formula, space group, system, expt., functional, remark, top optical phonon [cm⁻¹]
L21 HfPd2Sn, -, "(001) biaxial strain, ε = -0.8%", -, HSE, without LO-TO splitting, 147
CsKSn2O3, C2, on the lattice of CsKPb2O3, -, GGA-PBEsol, without LO-TO splitting, 634
half-Heusler ZrPtSn, -, -, -, r²SCAN, without LO-TO splitting, 191
ordered Ga0.4Al0.6As, Cm, at a pressure of 2 GPa, -, r²SCAN, without LO-TO splitting, 383
CoPt2Cu, P4/mmm, -, -, EAM (force field), without LO-TO splitting, 245
CdGa4Bi4Te, R3m, "(11-20) biaxial strain, ε_∥ = +3%, ε_⊥ = 0", -, GGA-PBEsol, without LO-TO splitting, 171
Zr2GaN, R3m, -, -, GGA-PBEsol, without LO-TO splitting, 530
LaLuZrGa2, I-4m2, at 2 GPa, -, r²SCAN, without LO-TO splitting, 219
CsZnAs, P63/mmc, -, -, GGA-PBEsol, without LO-TO splitting, 235
ordered Ga0.75Al0.25P0.5Sb0.5, P3m1, using the Ga3AlAs2Sb2 cell parameters, -, SevenNet-0 (machine-learned potential), without LO-TO splitting, 380
Cd3Hg3S2Se4, P-3m1, -, -, GGA-PBEsol, without LO-TO splitting, 244
Li7TaO6, R3, "(11-20) biaxial strain, ε = -0.75%", -, r²SCAN, without LO-TO splitting, 763
NH4At, Imm2, "(001) biaxial strain, ε = -2%", -, GGA-PBEsol, without LO-TO splitting, 3241
RuAg4, R-3m, -, -, GGA-PBEsol, without LO-TO splitting, 204
AgInSe2, P3m1, -, "AgInSe2 (I-42d): highest zone-centre phonon 219 cm⁻¹ (single crystal, polarised far-infrared reflectivity at room temperature)", GGA-PBEsol, without LO-TO splitting, 214
TiSnPtS6, R3, "(0001) biaxial strain, ε = +2.4%", -, rVV10, "doubtful: the cells may differ in a second way, such as a distortion that only some of them made, so their differences needn't come from the stated change; without LO-TO splitting", 309
MgGa2HfO6, R3, "uniaxially strained by +2.4% along [11-20], zero transverse strain", -, GGA-PBEsol, without LO-TO splitting, 652
A15 Nb3Sn, Pm-3n, +2% uniaxial strain along [111], -, r²SCAN, without LO-TO splitting, 211
Na3Cd2Cl7, I4/mmm, -, -, r²SCAN, without LO-TO splitting, 285
CaMgPtGe2, I-4m2, -, -, HSE, without LO-TO splitting, 300
NaSnBr3, Cmc21, "(010) biaxial strain, ε_∥ = +1.5%, ε_⊥ = 0", -, r2SCAN+rVV10, without LO-TO splitting, 187
HgAl4Sb4S, R3m, -, -, GGA-PBEsol, without LO-TO splitting, 436
Pb4SnSTe4, R-3m, "+2% biaxial strain in the (10-10) plane, other dimensions held", -, GGA-PBEsol, without LO-TO splitting, 174
ordered Mg0.75Zn0.25O, Pm-3m, at a pressure of 20 GPa, -, GGA-PBEsol, without LO-TO splitting, 596